formula & space group & system & method & result & lab value \\
\hline
InBAs$_{2}$ & P3m1 & - & DFT-PBEsol & average DOS within approximately ±0.2 eV of the Fermi level 0.181 states/eV per atom; mean Fermi velocity ⟨v$_{F}$⟩ 4.253 10⁵ m/s & - \\
AlTa$_{3}$ & Pm-3n & on the lattice of W3Al & DFT-PBEsol & average DOS within approximately ±0.2 eV of the Fermi level 1.182 states/eV per atom & - \\
Al$_{7}$Co & P-6m2 & - & rSCAN & average DOS within approximately ±0.2 eV of the Fermi level 0.391 states/eV per atom; spin polarisation near the Fermi level -14.22 %; maximum atom-resolved spin moment 0.874 μB & - \\
L10 FeNi & P4/mmm & +1.5% uniaxial strain along [100] & TPSS & average DOS within approximately ±0.2 eV of the Fermi level 0.610 states/eV per atom; mean Fermi velocity ⟨v$_{F}$⟩ 4.877 10⁵ m/s; spin polarisation near the Fermi level -41.93 %; maximum atom-resolved spin moment 2.603 μB & unstrained FeNi (alloy, Fm-3m): ordered moment = 2.6 μB (for Fe, neutron diffuse scattering) \\